B2 Ge1 O6 Pb1 [No. 148]; r²SCAN; ΔE<sub>f</sub>: -2.1 eV atom⁻¹
Ge1 Si1 Ti1 [No. 15]; DFT-LDA; G: 111 GPa; E: 266 GPa
Mo1 Si4 W1 [No. 123]; r²SCAN; degree of elongation of the equilibrium particle shape: 1.11; degree of flatness of the equilibrium particle shape: 1; Wulff area fraction of the main facet family: 32 %; area-weighted mean surface energy from the Wulff construction: 2.44 J/m²; energy of formation for a particle 5 nanometres in size: -0.140 eV atom⁻¹; Wadell sphericity of the Wulff polyhedron: 0.97
RhSi15C16 [Cm]; r²SCAN; bulk modulus B: 225 GPa
(201)-oriented B2 Pd5 surface [No. 15]; r²SCAN; E<sub>surf</sub>: 1.7 J/m²
C3 Ti4 [No. 12]; GGA-PBEsol; magnetic moment: 0.0 μ_B/atom
barium tetragermanate-type BaSi<sub>4</sub>O<sub>9</sub> [No. 150], interstitial Sr (Sr<sub>i</sub>); r²SCAN, against HSE06's band edges; min(E<sub>T</sub> − E<sub>V</sub>, E<sub>C</sub> − E<sub>T</sub>) for the deepest defect level: 1.28 eV
Dy1 Nd1 Te2 [No. 160]; r²SCAN+rVV10; ΔE<sub>f</sub>: -1.6 eV atom⁻¹
(0001)-oriented Cr1 Se3 Si1 surface [No. 148]; r²SCAN+rVV10; E<sub>surf</sub>: 0.2 J/m²
Be2 Cd1 Te3 [No. 43]; r²SCAN+rVV10, averaged at 300 K; average effective mass of holes: 0.51 mₑ
Au3 I8 Rb3 [No. 15], neutral I vacancy defect (Vac<sub>I</sub>), iodine chemical potential at its upper limit; r²SCAN+rVV10; E<sub>form</sub>: 0.9 eV
Ge8 O32 Pd1 Zr7 [No. 5]; r²SCAN; G: 86 GPa; E: 226 GPa
Fe(C2H2N9)2·4H2O [P21/c]; HSE; theoretical band gap: 3.5 eV
Co1 N1 Zr3 [No. 63], neutral N vacancy defect (Vac<sub>N</sub>); r²SCAN; total magnetic moment difference (cell with one vacancy minus perfect cell): -0.12 μB
Sc4ZrN4 [I4/m]; r²SCAN; bulk modulus B: 177 GPa
Hf1 Tc2 Zr1 [No. 225]; r²SCAN; G: 74 GPa; E: 197 GPa
Cu4 Ge2 S7 Zn1 [No. 9]; r²SCAN; average volume per atom: 18 Å^3/atom
PdSn3 [Cmce]; GGA-PBEsol; mass density: 8.57 g/cc; ΔE vs. competing phases: 0 meV per atom; N(E<sub>F</sub>): 0.41 per eV per atom
(02-27)-oriented beta-DyAl<sub>3</sub> surface; r²SCAN; vacuum work function: 4.1 eV
stannite Cu<sub>2</sub>HgSnSe<sub>4</sub> [No. 121]; r²SCAN+rVV10; mass density: 6.51 g/cc; ΔE vs. competing phases: 6 meV per atom; cohesive energy (E<sub>coh</sub>): 3.23 eV atom⁻¹; N(E<sub>F</sub>): 0.01 per eV per atom; vs experimental value: density 6.531 g/cm³ (stannite, 300 K, X-ray)
(001)-oriented As2 Mn2 Sr1 surface [No. 139]; r²SCAN (remark: may be polar); E<sub>surf</sub>: 1.2 J/m²
Hg1 La3 O2 [No. 99]; r²SCAN; mass density: 6.58 g/cc; N(E<sub>F</sub>): 0.332 per eV per atom
(10-13)-oriented Al1 N3 Ti2 V2 surface [No. 194]; r²SCAN; E<sub>surf</sub>: 2.2 J/m²
Na1 O8 V4 [No. 8]; r²SCAN; magnetic moment: 0.4 μ_B/atom
NH4CdCl3-type rubidium tin triiodide; r²SCAN+rVV10; average volume per atom: 41 Å^3/atom; vs experimental value: volume 41.84 Å³/atom (diffraction)
alpha-magnesium silver antimonide; r²SCAN+rVV10, harmonic; r2SCAN frequency of the lowest optical mode at Γ (negative values denote imaginary frequencies): 20 1/cm; highest q = 0 phonon frequency from the analytic part of the r2SCAN dynamical matrix: 251 1/cm; lowest wavenumber of the cell-doubling phonons calculated with r2SCAN (negative if imaginary): 28 1/cm; r2SCAN most negative phonon frequency (0 if no imaginary modes): 0 1/cm; highest lattice vibrational frequency from the r2SCAN meta-GGA: 251 1/cm; mean vibrational frequency from the r²SCAN functional: 125 1/cm
Ge1 O8 Ti3 [No. 71]; HSE; smallest HSE06 direct gap between the first and second conduction bands near the band edge (up to 5 eV): 0.48 eV
Ru2 Si1 Y2 [No. 15]; r²SCAN; G: 28 GPa; E: 79 GPa
Rh7 Ru5 [No. 65]; r²SCAN+rVV10; average volume per atom: 14 Å^3/atom
lithium ditungstate [No. 2]; r²SCAN+rVV10; average volume per atom: 12 Å^3/atom; vs experimental value: volume 12.26 Å³/atom (diffraction)
Ba1 Na1 Nb2 O6 [No. 123]; r²SCAN; mass density: 5.61 g/cc; ΔE vs. competing phases: 0 meV per atom; cohesive energy (E<sub>coh</sub>): 6.23 eV atom⁻¹; N(E<sub>F</sub>): 0.18 per eV per atom
HgTe [F-43m]; GGA-PBEsol; area-weighted mean surface energy from the Wulff construction: 0.183 J/m²; Wulff area fraction of the main facet family: 73 %; degree of flatness of the equilibrium particle shape: 1; degree of elongation of the equilibrium particle shape: 1; Wadell sphericity of the Wulff polyhedron: 0.94; energy of formation for a particle 5 nanometres in size: -0.094 eV atom⁻¹